TaTi$_3$Sb$_2$P$_2$ in P3m1, #156 by r²SCAN => electronic DOS in a window of about ±0.2 eV centered on the Fermi energy 0.394 states/eV per atom
Ba$_3$MgO in Pm$\bar{3}$m, #221, (001)-plane biaxial strain: +2%, cell clamped out of plane by optB88-vdW => electronic DOS in a window of about ±0.2 eV centered on the Fermi energy 0.993 states/eV per atom, E$_{strain}$ 4.441 meV per atom, direction-averaged in-plane stress σ$_{ip}$ (positive for tension) 1.107 GPa
Ti$_6$Ga$_2$As in P$\bar{6}$2m, #189 by PBEsol => electronic DOS in a window of about ±0.2 eV centered on the Fermi energy 0.802 states/eV per atom, G$_{VRH}$ 74.35 GPa, Young's modulus E in the Hill approximation 188.8 GPa, elastic stiffness constant C$_{11}$ 237.1 GPa, elastic stiffness constant C$_{12}$ 84.04 GPa, elastic stiffness constant C$_{13}$ 100.6 GPa
Sc$_3$FeO in Pm$\bar{3}$m, #221, biaxial ε$_∥$ = -0.5%, (111) plane by AM05 => electronic DOS in a window of about ±0.2 eV centered on the Fermi energy 1.204 states/eV per atom, spin polarisation near the Fermi level 16.35 %, largest local magnetic moment (spin contribution) 2.306 Bohr magnetons
In$_5$N$_2$PSbAs in Cm, #8 by HSE06 => electronic DOS in a window of about ±0.2 eV centered on the Fermi energy 0.048 states/eV per atom
La2AlSn in Amm2 by MS0 => electronic DOS in a window of about ±0.2 eV centered on the Fermi energy 0.943 states/eV per atom, Fermi velocity averaged over the Fermi surface 2.471 10⁵ m/s
ZrNbN$_2$ in Pmma, #51 by r²SCAN => electronic DOS in a window of about ±0.2 eV centered on the Fermi energy 0.428 states/eV per atom
MnPd$_2$Pb in Fm$\bar{3}$m, #225, (001)-plane biaxial strain: +2.4%, cell clamped out of plane by PBEsol => electronic DOS in a window of about ±0.2 eV centered on the Fermi energy 0.530 states/eV per atom, Fermi velocity averaged over the Fermi surface 5.862 10⁵ m/s, spin polarisation near the Fermi level -1.66 %, largest local magnetic moment (spin contribution) 4.126 Bohr magnetons, E$_{strain}$ 14.55 meV per atom, direction-averaged in-plane stress σ$_{ip}$ (positive for tension) 5.338 GPa
Zr3Ge in Pm-3m by mBEEF => electronic DOS in a window of about ±0.2 eV centered on the Fermi energy 1.019 states/eV per atom, Fermi velocity averaged over the Fermi surface 3.756 10⁵ m/s
TiCuAl in Imma, #74 by PBEsol => electronic DOS in a window of about ±0.2 eV centered on the Fermi energy 0.828 states/eV per atom, spin polarisation near the Fermi level -16.96 %, G$_{VRH}$ 84.15 GPa, Young's modulus E in the Hill approximation 209.0 GPa, largest local magnetic moment (spin contribution) 0.706 Bohr magnetons, Poisson's ratio from the Hill-averaged bulk and shear moduli 0.242
Pt$_3$Rh in P$\bar{6}$m2, #187 by HSE06 => electronic DOS in a window of about ±0.2 eV centered on the Fermi energy 1.385 states/eV per atom, Fermi velocity averaged over the Fermi surface 3.732 10⁵ m/s
Pt$_3$In$_2$Cu in P$\bar{3}$m1, #164 by OFR2 => electronic DOS in a window of about ±0.2 eV centered on the Fermi energy 0.404 states/eV per atom
Si$_2$CGe in Pmm2, #25, uniaxial strain ε = -1.5% along [010] by vdW-DF => electronic DOS in a window of about ±0.2 eV centered on the Fermi energy 0.058 states/eV per atom, uniaxial stress (tension positive) -2.806 GPa
SrLiO$_2$ in P4/mmm, #123, in the SrAgO$_2$ lattice by PBEsol+D3(BJ) => electronic DOS in a window of about ±0.2 eV centered on the Fermi energy 1.218 states/eV per atom, Fermi velocity averaged over the Fermi surface 1.787 10⁵ m/s
MgZr$_2$Au$_3$ in P4/mmm, #123, in the MgTi$_2$Au$_3$ lattice by r2SCAN+rVV10 => electronic DOS in a window of about ±0.2 eV centered on the Fermi energy 0.636 states/eV per atom
AgHfSb in P4/nmm, #129 by r²SCAN => electronic DOS in a window of about ±0.2 eV centered on the Fermi energy 0.545 states/eV per atom
SrAlSn in P$\bar{6}$m2, #187 by SCAN => electronic DOS in a window of about ±0.2 eV centered on the Fermi energy 0.367 states/eV per atom, Fermi velocity averaged over the Fermi surface 6.731 10⁵ m/s
Be$_2$Au in Fd$\bar{3}$m, #227, in the Be$_2$Cu lattice by HSE06 => electronic DOS in a window of about ±0.2 eV centered on the Fermi energy 0.095 states/eV per atom
Ag$_2$CuSiTe$_4$ in I$\bar{4}$2m, #121, uniaxial strain ε = +3% along [001] by r²SCAN => electronic DOS in a window of about ±0.2 eV centered on the Fermi energy 0.451 states/eV per atom, E$_{strain}$ 2.539 meV per atom, uniaxial stress (tension positive) 1.050 GPa
D022-Mn$_3$Ga, +2% strain along [001], no Poisson relaxation by r2SCAN+rVV10 => electronic DOS in a window of about ±0.2 eV centered on the Fermi energy 0.529 states/eV per atom, Fermi velocity averaged over the Fermi surface 3.381 10⁵ m/s, spin polarisation near the Fermi level -67.04 %, largest local magnetic moment (spin contribution) 3.796 Bohr magnetons, E$_{strain}$ 2.630 meV per atom, uniaxial stress (tension positive) 3.189 GPa [experiment: unstrained Mn3Ga (I4/mmm): ordered moment = 2 μB (powder, for Mn, neutron diffraction)]
TiIn in P4/mmm, #123, in the MnIn lattice by PBEsol+SOC => electronic DOS in a window of about ±0.2 eV centered on the Fermi energy 0.724 states/eV per atom
Hf$_3$Ru$_2$Ni in P4/mmm, #123, in the Hf$_3$Ru$_2$Ir lattice by LDA => electronic DOS in a window of about ±0.2 eV centered on the Fermi energy 0.743 states/eV per atom
GeSc2Te4 in R3m by optB88-vdW => electronic DOS in a window of about ±0.2 eV centered on the Fermi energy 0.185 states/eV per atom
IrSb in P63/mmc, +1.2% uniaxial strain along [1-100] by PBEsol => electronic DOS in a window of about ±0.2 eV centered on the Fermi energy 0.491 states/eV per atom, Fermi velocity averaged over the Fermi surface 7.233 10⁵ m/s, E$_{strain}$ 1.109 meV per atom, uniaxial stress (tension positive) 1.476 GPa